Computed values

formula & space group & system & method & remark & result & expt. \\
\hline
Co-Ru compound Co$_{8}$Ru & I4/mmm, #139 & - & DFT-PBEsol & - & average volume per atom 10.8 Å³ per atom & - \\
Sc-Pd-Al compound Sc$_{3}$Pd$_{2}$Al$_{4}$ & P-6, #174 & constrained to the Sc$_{3}$Pd$_{2}$In$_{4}$ lattice & rev-vdW-DF2 & - & calculated E$_{g}$ 0.00 eV & - \\
ordered Cu$_{2}$ZnSn$_{0.5}$Ge$_{0.5}$Se$_{4}$ & C2, #5 & pressure: 1.5 GPa & vdW-DF2 & - & average volume per atom 24.9 Å³ per atom & - \\
BeCdHgTe$_{3}$ (beryllium cadmium mercury telluride) & P3m1, #156 & - & DFT (r2SCAN) & - & harmonic mean of the directional hole effective masses 0.187 m₀; Hill-averaged shear modulus G$_{H}$ 16.95 GPa; E$_{VRH}$ 45.09 GPa; stiffness matrix element C11 64.81 GPa; stiffness matrix element C12 31.70 GPa & - \\
Cr-Pt compound CrPt & P4/mmm, #123 & -3% uniaxial strain parallel to [001] & DFT (r2SCAN) & - & magnetic moment per atom 0.00 μB per atom & - \\
Al1 In5 P3 Sb3 & Amm2, #38 & +1.6% uniaxial strain parallel to [010] & DFT (r2SCAN) & - & average volume per atom 24.5 Å³ per atom & - \\
C3 Mo2 N1 Ti2 & R-3m, #166 & - & DFT (r2SCAN) & - & mass density 6.960 g cm⁻³; mean nearest-neighbour (NN) spacing 2.140 Å; unit cell dimension a 3.047 Å; lattice parameter c 30.07 Å; mean distance d$_{avg}$ of the 6 nearest atoms from the Mo site 2.177 Å & - \\
U-Ru-Rh-Sn compound U$_{3}$RuRh$_{2}$Sn$_{3}$ & P-6, #174 & +1.5% biaxial strain parallel to (0001) & DFT-PBEsol & - & mean density of states in a window of roughly ±0.2 eV centred on E$_{F}$ 1.926 states/eV per atom; spin polarization near E$_{F}$ 88.05 %; largest local magnetic moment (spin contribution) 1.847 μB; strain energy 4.458 meV per atom; direction-averaged in-plane stress σ$_{ip}$ (positive for tension) 2.236 GPa & - \\
TaO (tantalum oxide) & P4/nmm, #129 & - & OFR2 & - & E$_{f}$ -1.76 eV per atom & - \\
Au2 Ge1 Hg1 S3 Se1 & Cm, #8 & - & hybrid DFT (HSE06) & doubtful: it relaxed to a cell whose proportions differ from the given one's by over 8% & calculated E$_{g}$ 1.37 eV & - \\
Ta-Nb compound TaNb$_{10}$ & C2/m, #12 & +1% biaxial strain parallel to (001) & DFT-PBEsol & - & average volume per atom 17.6 Å³ per atom & - \\
naphthalene (C$_{10}$H$_{8}$) & - & pressure: 0.5 GPa & HSE06+D3(BJ) & - & calculated E$_{g}$ 3.87 eV & C10H8 (P21/c) at ambient pressure: band gap = 5.5 eV (upper end of the quoted range of measured gaps) \\
S1 Se7 Ti1 V3 & Pm, #6 & - & OFR2 & - & mean density of states in a window of roughly ±0.4 eV centred on E$_{F}$ 0.345 states/eV per atom; spin polarization near E$_{F}$ 33.27 %; largest local magnetic moment (spin contribution) 1.024 μB & - \\
NiV$_{2}$Se$_{6}$ (nickel vanadium selenide) & C2/m, #12 & - & hybrid DFT (HSE06) & - & mean density of states in a window of roughly ±0.2 eV centred on E$_{F}$ 0.171 states/eV per atom & - \\
WPd$_{2}$NiGe$_{2}$ (tungsten palladium nickel germanide) & P-4m2, #115 & - & DFT-PBEsol & - & E$_{f}$ -0.09 eV per atom & - \\
CoMn2TaO6 & P1 & - & optB86b-vdW & - & largest local magnetic moment (spin contribution) 3.985 μB & - \\